Computed values

* AuCs₃I₂ (I4/mmm): PET-MAD-S 1.6 (machine-learned potential) volume per atom 54.9 Å^3/atom
* ZnCd₂PbSe₄ (Pm), biaxial ε_∥ = +2.4%, (001) plane: r²SCAN volume per atom 29.3 Å^3/atom
* PbHfO₃ (lead hafnate) (R3m): GGA-PBEsol volume per atom 14.1 Å^3/atom; vs experiment: PbHfO3 (Pbam): volume = 13.97 Å³/atom (diffraction)
* Na₂RbLiS₂ (P4mm): HSE volume per atom 25.4 Å^3/atom
* MoP₂ (molybdenum diphosphide) (C2/m): HSE volume per atom 14.3 Å^3/atom
* Al₂Se₃ (aluminum selenide) (P3m1): vdW-DF volume per atom 25.4 Å^3/atom; vs experiment: Al2Se3 (Cc): volume = 24.63 Å³/atom (diffraction)
* pyrite-type GeN2 (Pa-3), at 5 GPa: GGA-PBEsol volume per atom 8.4 Å^3/atom
* LiNaTe (F-43m): SevenNet-0 (machine-learned potential) volume per atom 27.9 Å^3/atom; vs experiment: LiNaTe (Pnma): volume = 25.07 Å³/atom (diffraction)
* Rb2SnZn2Te4 (C2/m): r²SCAN volume per atom 34.5 Å^3/atom
* RuCrTa₂ (P4/mmm): BLYP volume per atom 15.9 Å^3/atom
* Al4N3P (P3m1), at 3 GPa: GGA-PBEsol volume per atom 12.2 Å^3/atom
* HgAg₂GeTe₄ (I-4): GGA-PBEsol volume per atom 31.3 Å^3/atom
* AgSrBa₂ (P4mm): PET-OMAD-S (machine-learned potential) volume per atom 42.9 Å^3/atom
* LaIr2B2 (Fddd): optB88-vdW volume per atom 15.6 Å^3/atom
* IrCrTa₂ (P4/mmm), at 16 GPa: HSE volume per atom 14.4 Å^3/atom
* SnCu₄Ag (F-43m): PET-MAD-S 1.6 (machine-learned potential) volume per atom 14.2 Å^3/atom